Computed values

MACE-MPA-0 (machine-learned potential) gives WC-type molybdenum phosphide (-2% uniaxial strain along [11-20]) a V/N of 14.0 Å3/atom. Experimentally, unstrained MoP (P-6m2) has a volume of 14.35 Å³/atom (diffraction). DFT (LDA) predicts that D022 VNi3 (I4/mmm) has a V/N of 10.4 Å3/atom. When VNi3 (I4/mmm) is measured, the volume is 11.31 Å³/atom (diffraction). MACE-MPA-0 (machine-learned potential) gives CoCuAl5 (Cm) (+2.4% uniaxial strain along [010]) a V/N of 14.4 Å3/atom. PET-OMat-S (machine-learned potential) predicts that Cd4MnS5 (R3m) (-1% biaxial strain in the (0001) plane) has a V/N of 25.0 Å3/atom. DFT-PBE predicts that HfTiSn2O8 (No. 156) (+1.5% uniaxial strain along [0001]) has a V/N of 28.7 Å3/atom. DFT (LDA) predicts that Sn2GeSiO8 (No. 12) has a V/N of 10.1 Å3/atom. DFT-PBEsol predicts that WMo7N8 (No. 187) (-1% uniaxial strain along [1-100]) has a V/N of 9.8 Å3/atom. non-SCC DFTB (tight binding) gives SiO2 (C2) (+0.75% biaxial strain in the (001) plane) a V/N of 16.4 Å3/atom. Measurements on unstrained SiO2 (P3221) find a volume of 13.03 Å³/atom (diffraction). DFT-r2SCAN predicts that B4PN3 (No. 215) has a V/N of 7.3 Å3/atom. AM05 predicts that SrHfO3 (strontium hafnate) (No. 74) has a V/N of 13.6 Å3/atom. DFT-PBEsol predicts that In2SbAs (No. 115) has a V/N of 31.1 Å3/atom. DFT (LDA) predicts that Al2B3N4P (No. 8) (at 4.5 GPa) has a V/N of 10.1 Å3/atom. GFN1-xTB (tight binding) predicts that In2PAs (No. 115) (-0.5% biaxial strain in the (001) plane) has a V/N of 27.1 Å3/atom. PBEsol+D3 predicts that CdMg3O4 (No. 38) has a V/N of 13.6 Å3/atom. DFT-PBEsol gives A7 antimony (at 1.5 GPa) a V/N of 28.9 Å3/atom. In experiments on Sb (R-3m) at ambient pressure, the volume is 30.14 Å³/atom (diffraction). DFT-PBE predicts that stumpflite (PtSb) (+2% biaxial strain in the (11-20) plane) has a V/N of 21.7 Å3/atom. Measurements on unstrained PtSb (P63/mmc) find a volume of 20.10 Å³/atom (diffraction). MACE-MPA-0 (machine-learned potential) predicts that MoRu (No. 187) (-2% uniaxial strain along [11-20]) has a V/N of 14.8 Å3/atom. DFT-PBE gives In8P3As2Sb3 (No. 156) a V/N of 30.8 Å3/atom. PBE+U predicts that Li2MgMn3O8 (R-3m) has a V/N of 10.3 Å3/atom. PBE+D3(BJ) predicts that GeSSe (P3m1) has a V/N of 20.8 Å3/atom. DFT-PBE predicts that zinc-blende chromium monophosphide has a V/N of 18.6 Å3/atom. When CrP (Pnma) is measured, the volume is 12.47 Å³/atom (diffraction). Stillinger-Weber (force field) gives alpha-gallium(III) nitride (-1% biaxial strain in the (0001) plane) a V/N of 11.3 Å3/atom. As measured, unstrained GaN (P63mc) has a volume of 11.52 Å³/atom (diffraction). DFT-PBE gives PdAu (No. 166) (+3.6% biaxial strain in the (10-10) plane) a V/N of 17.2 Å3/atom. MACE-MPA-0 (machine-learned potential) predicts that Cd2Hg2S3Te (No. 156) has a V/N of 29.3 Å3/atom. DFT-PBEsol predicts that Mg3Al2N4 (No. 15) has a V/N of 10.8 Å3/atom. CHGNet 0.3.0 (machine-learned potential) gives SrCd2O3 (Cmmm) a V/N of 16.8 Å3/atom. DFT-r2SCAN gives HfTi7Si8 (Pm) (+1% uniaxial strain along [010]) a V/N of 15.1 Å3/atom. DFT-r2SCAN gives BiPb2TaO6 (No. 25) a V/N of 16.9 Å3/atom. MACE-MPA-0 (machine-learned potential) predicts that RbNaO (P4/nmm) has a V/N of 23.0 Å3/atom. DFT-PBEsol gives Ni4SiGe3 (No. 6) (-2.25% biaxial strain in the (010) plane) a V/N of 12.6 Å3/atom. SevenNet-l3i5 (machine-learned potential) predicts that KNaTa2O6 (P4/mmm) has a V/N of 12.9 Å3/atom. DFT-r2SCAN predicts that zinc-blende BP (F-43m) (-1% uniaxial strain along [110]) has a V/N of 11.6 Å3/atom. In the lab, unstrained BP (F-43m) shows a volume of 11.77 Å³/atom (diffraction).